DFT results

Crystal, Space group, System, measured, Method, Remark, Result
ruthenium diboride (RuB₂), Pmmn, "Mg_Ru, site fraction 1/8", -, rev-vdW-DF2, -, density of states within about 0.4 eV of the Fermi energy 0.263 states/eV per atom
Y2Ag2Sn, P4/mbm, "(100) surface, 11.4 Å film", -, HSE, doubtful: it includes the strain energy of another functional's geometry, surface energy γ 1.03 J m-2
Co1 Ni1 Si2 Ti2, Pmc2₁, -, -, DFT-LDA, -, density of states within about 0.4 eV of the Fermi energy 0.736 states/eV per atom
Al4 Ni1 Pt2(101̄0) surface, R3̄m, film thickness 3.6 Å, -, vdW-DF3-opt2, -, electron work function 4.35 eV
ordered ZnS₀.₂₅Te₀.₇₅(100) surface, I4̄2m, film thickness 5.9 Å, -, GGA-PBEsol, -, surface energy γ 0.28 J m-2
Mo2 Nb1 Pt1, P4₂/mmc, "V_Nb⁰, 32-atom supercell", -, HSE, -, density of states within about 0.4 eV of the Fermi energy 0.799 states/eV per atom
Sc7Rh2Se2, Imm2, "(010) surface, 7.0 Å film", -, PET-OMat-S (machine-learned potential), -, surface energy γ 1.65 J m-2
In1 K1 Te2, I4/mcm, -, volume = 33.53 Å³/atom (diffraction), vdW-DF3-opt1, -, mean atomic volume 33.0 Å³ per atom
Al1 La2 Si1(010) surface, Pmc2₁, film thickness 12.1 Å, -, GGA-PBEsol, -, surface energy γ 1.17 J m-2
Mn1 Rh2 Ti1, P4/mmm, "V_Ti⁰, pure-element reservoirs, 32-atom supercell", -, MACE-MPA-0 (machine-learned potential), -, defect formation enthalpy ΔHf 2.63 eV
As4 Ba3 In2, C2/m, "Sn_In, site fraction 1/6", -, r²SCAN, -, "a-axis length 14.87 Å; unit-cell parameter b 4.586 Å; cell parameter along the c axis 10.28 Å; doped-site bond distance d_avg, averaged over the 4 nearest neighbours 2.729 Å; relative change in mean atomic volume 0.658 %"
Co2CuAl3, P4/mmm, "(101) surface, 8.1 Å film", -, HSE12s, "doubtful: the cells may be in different spin or electronic states, so their differences needn't come from the stated change", density of states within about 0.2 eV of the Fermi energy 0.249 states/eV per atom
S2 Sc2 Te1(010) surface, Immm, film thickness 5.1 Å, -, r²SCAN, -, surface energy γ 0.36 J m-2
ordered Sn₀.₄Ge₀.₆, C2/m, "Si_Ge (site 2 of 3), site fraction 1/18", -, DFT-LDA, doubtful: it includes the strain energy of another functional's geometry, energy of substitution 0.17 eV
As3 Ga2 In3 Sb2(010) surface, Imm2, film thickness 8.7 Å, -, HSE, -, computed E_gap 0.94 eV
chalcopyrite ZnGeSb2, I-42d, "neutral Sb vacancy, 32-atom cell, from the pure elements", -, PET-MAD-S 1.6 (machine-learned potential), -, defect formation enthalpy ΔHf 1.94 eV